[PBEsol] RuNi2Ga (Fm-3m), at 8 GPa: net magnetization = 0.3 μB/atom
[PBE] MnNi3 (P4/mmm): net magnetization = 0.0 μB/atom; vs measured: MnNi3 (Cu3Au type (L1_2), Pm-3m): saturation moment per atom 1.02 μB
[PBEsol] IrCo5 (Amm2): net magnetization = 1.4 μB/atom
[PBE] Co3Ir (Pmm2), biaxially strained by +1% in the (001) plane: net magnetization = 1.3 μB/atom
[r²SCAN] ordered Co2Hf0.5Zr0.5Ni2 (Cmmm), cell parameters taken from Co4HfZrSi4: net magnetization = 0.7 μB/atom
[revPBE] MnRu6Al (P4/mmm): net magnetization = 0.1 μB/atom
[PBEsol] GdYBi2 (R-3m), cell parameters taken from GdYSb2: net magnetization = 1.7 μB/atom
[PBE+U] MnCu2Ti2F14 (Cm): net magnetization = 0.3 μB/atom
[r²SCAN] CoCr2As2O10 (P2_1/c): net magnetization = 0.1 μB/atom
[TPSS] RhPt2Pd2Au3 (P2/m), biaxially strained by -3% in the (001) plane (remark: doubtful): net magnetization = 0.0 μB/atom
[LDA+U] NiPtF6 (R-3), biaxially strained by -1.5% in the (0001) plane: net magnetization = 0.2 μB/atom; vs measured: unstrained NiPtF6 (LiSbF6 type, R-3): saturation moment per atom 0.136 μB (4.2 K, magnetization vs 1/H)
[PBE] Mo6CoSe8 (R-3): net magnetization = 0.2 μB/atom
[PBE] Zr3Fe2SiP2 (Cmcm): net magnetization = 0.0 μB/atom
[rSCAN] Mn3Co3Sn2 (P-4m2): net magnetization = 1.9 μB/atom
[PBE+U] Cu2V3BiO8 (P-1): net magnetization = 0.2 μB/atom
[r²SCAN] V4In2O9 (C2/m): net magnetization = 0.3 μB/atom
[LDA] Fe4Co3Ni (Cmmm): net magnetization = 2.0 μB/atom
[PBE] BaCuCoAs2 (I-4m2): net magnetization = 0.2 μB/atom
[r²SCAN] CsCrP2Se7 (C2): net magnetization = 0.3 μB/atom
[PBE] Fe2O3 (R-3c), -2% [0001] uniaxial strain: net magnetization = 0.4 μB/atom; vs measured: unstrained Fe2O3 (α (hematite), R-3c): saturation moment per atom 0.002 μB (in a saturating field, along perpendicular to [111], weak ferromagnetic moment of canted antiferromagnet)
[r²SCAN] L10 FeNi (P4/mmm), -1% [110] uniaxial strain: net magnetization = 1.8 μB/atom; vs measured: unstrained Fe0.5Ni0.5 (alloy, Fm-3m): saturation moment per atom 1.69 μB (experimental value quoted from Swartzendruber et al.)
[PBE+U] Ca2PbV2O8 (R3m): net magnetization = 0.0 μB/atom
[HSEsol] CrZr4NbN6 (P-3m1), on the lattice of CrTi4NbN6: net magnetization = 0.2 μB/atom
[PBEsol] Sr2RuNbO6 (P4/mmm): net magnetization = 0.1 μB/atom
[r²SCAN] RuPtAgAl (P-43m) (remark: doubtful): net magnetization = 0.2 μB/atom
[PBE+rVV10L] MnGa2S4, sheet, +1.5% in-plane biaxial strain: net magnetization = 0.6 μB/atom
[LDA] CrNbCN (R3m): net magnetization = 0.4 μB/atom
[PBE] MgCo3Ni3Sn6 (Cmm2), +1.6% biaxial strain in the (001) plane: net magnetization = 0.1 μB/atom
[r²SCAN] K3CoNi2F9 (C2/m): net magnetization = 0.1 μB/atom
[r²SCAN] GdAuIn (P-62m): net magnetization = 2.4 μB/atom
[PBE+D2] MnCo7 (Cmm2): net magnetization = 1.8 μB/atom
[r²SCAN] CuCrO2F2 (P2_1/m): net magnetization = 0.4 μB/atom